Simulation summary

Experimentally, unstrained PtBi2 (Pa-3) has a volume of 25.09 Å³/atom (diffraction). Within PBE+D3(BJ), PtBi2 in I4/mmm (+2% biaxial strain in the (001) plane) is found to have a volume per atom of 24.6 Å³/atom.
monoclinic NiSbTe₄ in P2/m, #10 (+1.6% axial strain along [100] at fixed cross-section) was studied in DFT-LDA, where its DOS near EF (about ±0.2 eV) equals 0.588 states/eV per atom.
Experiment gives unstrained CoF2 (P42/mnm) an ordered moment of 2.57 μB (for Co, at a low temperature). rutile-type CoF₂ (under biaxial strain of -4.5% in the (001) plane) was studied in rSCAN, where its maximum local spin moment equals 2.566 Bohr magnetons.
Within SevenNet-0 (machine-learned potential), hexagonal HfVN₂ in P6̄m2, #187 is found to have a G_VRH of 84.64 GPa, a Hill-averaged Young's modulus of 228.6 GPa, a stiffness matrix element C11 of 358.7 GPa, a stiffness matrix element C12 of 179.2 GPa, a stiffness matrix element C13 of 179.1 GPa and a stiffness matrix element C33 of 530.4 GPa.
As measured, ZnS (P63mc) has a volume of 19.81 Å³/atom (diffraction). Within DFT (PBEsol), wurtzite ZnS is found to have a volume per atom of 19.3 Å³/atom.
In experiments on Mg0.25Zn0.75O (alloy, wurtzite, P63mc), the band gap is 3.8 eV (film, 300 K, optical absorption). trigonal MgZn₃O₄ in P3m1, #156 (under biaxial strain of +2.4% in the (0001) plane) was studied in PBE0@PBE, where its theoretical lowest direct bandgap equals 3.665 eV.
Within DFT-LDA, hexagonal BaSb₂ in P6/mmm, #191 is found to have a heat of formation of -0.68 eV atom⁻¹.
rock-salt HfC in Fm-3m (-1% biaxial strain in the (001) plane) was studied in DFT (PBEsol), where its volume per atom equals 12.0 Å³/atom.